First-principles data

Crystal & Symmetry & Case & experiment & Functional & Remark & Result \\
\hline
Cd3SnS2Se2 & P3m1, no. 156 & - & - & RPBE & - & average volume per atom 30.7 Å3/atom \\
Bi5SbSe6 & P3m1, no. 156 & +2.25% shear strain between [1-100] and [0001] & - & PBE+D3(BJ) & - & computed bandgap 0.00 eV \\
SrC2N2S2 & C2/c, no. 15 & -2% biaxial strain in the (001) plane & unstrained SrC2N2S2 (C2/c): volume 19.12 Å³/atom (diffraction) & r²SCAN & - & average volume per atom 18.7 Å3/atom \\
Mg2Cd2Te3Se & C2, no. 5 & -0.5% biaxial strain in the (001) plane & - & GGA-PBEsol & - & electron effective mass 0.13 mₑ \\
Nb3V3C4 & P4mm, no. 99 & at 2.5 GPa & - & AM05 & - & net magnetic moment μ 0.12 μ_B/atom \\
ZnCd3O4 & P-43m, no. 215 & +2.25% uniaxial strain along [001] & - & MACE-MPA-0 (machine-learned potential) & - & ΔE vs. the undeformed cell 0.757 meV atom⁻¹; applied uniaxial stress (σ > 0 for tension) 0.725 GPa \\
SbFeO3 & R3m, no. 160 & -0.75% uniaxial strain along [0001] & - & r²SCAN & - & average volume per atom 13.0 Å3/atom \\
AlBN2 & P3m1, no. 156 & - & - & GGA-PBE & - & computed direct gap Eg,dir 4.845 eV \\
ZnSnN2 & P-6m2, no. 187 & - & - & PBE+D3(BJ) & - & ΔEf 0.74 eV per atom \\
BiSbTe3 & - & sheet & - & GGA-PBE & - & ionization potential (IP) 5.20 eV \\
SnSi2O6 & C2, no. 5 & +1.2% biaxial strain in the (100) plane & - & GGA-PBEsol & - & average volume per atom 14.4 Å3/atom \\
EuVSi3 & P63/mmc, no. 194 & - & - & PBE+U & - & largest local magnetic moment (spin contribution) 6.640 μB \\
Sn5ZnSe6 & R3, no. 146 & - & - & PET-MAD-S 1.6 (machine-learned potential) & without LO-TO splitting & highest phonon wavenumber at q = 0 (without LO–TO splitting) 164 1/cm \\
BaAl4 & I4/mmm & +0.75% uniaxial strain along [001] & - & r²SCAN & - & average volume per atom 23.6 Å3/atom \\
theta-Al2O3 & C2/m, no. 12 & -0.8% biaxial strain in the (001) plane & - & SCAN & - & hole effective mass mh* harmonically averaged over directions 3.810 mₑ \\
SnCl4 & P-43m, no. 215 & - & - & rev-vdW-DF2 & - & Hill-averaged Poisson ratio 0.219 \\
CdSiSb2 & R3m, no. 160 & on the lattice of PbSiSb2 & - & LDA & - & average DOS within approximately ±0.2 eV of the Fermi level 0.689 states/eV per atom; average Fermi velocity 4.416 10⁵ m/s \\
Hf3Zn & Pmm2, no. 25 & on the lattice of Ta3Zn & - & GGA-PBEsol & - & average distance from each atom to its closest neighbor 2.815 angstrom; mean bond length between the Hf site and its 12 nearest neighbours 2.890 angstrom \\
D022 VPt3 & I4/mmm & -2% uniaxial strain along [110] & unstrained VPt3 (I4/mmm): volume 14.58 Å³/atom (diffraction) & MEAM (force field) & - & average volume per atom 14.4 Å3/atom \\
WC-type VN & - & - & VN (Fm-3m): volume 8.82 Å³/atom (293 K, diffraction) & LAK & - & average volume per atom 8.8 Å3/atom \\
CSi2N4 & P21/m, no. 11 & - & - & GFN1-xTB (tight binding) & - & electron effective mass 0.86 mₑ \\
Ni5S8 & C2/m & -1% biaxial strain in the (001) plane & - & MACE-MPA-0 (machine-learned potential) & - & average volume per atom 15.7 Å3/atom \\
TiPdSi2 & Pmc21, no. 26 & - & - & r²SCAN & - & average DOS within approximately ±0.2 eV of the Fermi level 0.386 states/eV per atom \\
MgCdSSe & P3m1, no. 156 & +1.2% biaxial strain in the (10-10) plane & - & HSE06@PBE & - & computed direct gap Eg,dir 2.065 eV \\
CaHfRu4Ge4 & C2/m, no. 12 & +2.4% shear strain between [001] and [010] & - & GGA-PBE & - & average distance from each atom to its closest neighbor 2.550 angstrom; shortest Hf–neighbor distance in the first coordination shell 3.150 angstrom; longest center-to-vertex distance in the Hf coordination polyhedron 3.592 angstrom \\
Mg2CdZnO4 & R-3m, no. 166 & - & - & HSE06@PBE & - & computed bandgap 3.50 eV \\
rhombohedral Sb & - & -2.25% biaxial strain in the (10-10) plane & unstrained Sb (amorphous): band gap 0.1 eV & r²SCAN & - & computed bandgap 0.00 eV \\
Nb2W3 & Fmmm, no. 69 & - & - & LAK & - & average DOS within approximately ±0.2 eV of the Fermi level 0.514 states/eV per atom \\
NiSnO3 & R-3, no. 148 & - & - & r2SCAN0 & - & computed bandgap 4.59 eV \\
Zn2PH & P-6m2, no. 187 & on the lattice of Zn2PF & - & LDA & - & average DOS within approximately ±0.2 eV of the Fermi level 0.081 states/eV per atom \\
MoCo3 & P-6m2 & on the lattice of MoRu3 & - & GGA-PBEsol & - & average DOS within approximately ±0.2 eV of the Fermi level 1.232 states/eV per atom; average Fermi velocity 2.806 10⁵ m/s; spin polarization near the Fermi level -44.82 %; largest local magnetic moment (spin contribution) 1.822 μB \\
Ge3Si3N8 & R-3m, no. 166 & +3.6% uniaxial strain along [1-100], other dimensions held & - & GGA-PBEsol & - & computed direct gap Eg,dir 1.425 eV \\